First-principles data

Calculations on InTe (P-1, no. 2) with r2SCAN+D3(BJ) yield an average volume per atom of 32.5 A^3/atom. Measurements on InTe (Fm-3m) find a volume of 29.22 Å³/atom (diffraction).
Calculations on CoNbSi2Ti (I-4m2, no. 119) (at 2.5 GPa) with LDA yield a magnetization M of 0.28 μ_B/atom.
With r²SCAN, we obtain for AsB4PSb2 (Pmm2, no. 25) (at 6 GPa) a lowest q = 0 optical phonon frequency ν_opt (minus sign if imaginary) of 114.2 cm-1.
Calculations on SiZr2 (I4/mcm, no. 140) with AM05 yield a calculated band gap Eg of 0.00 eV. Experiment gives it a band gap of 0 eV (tetragonal, metallic, no gap).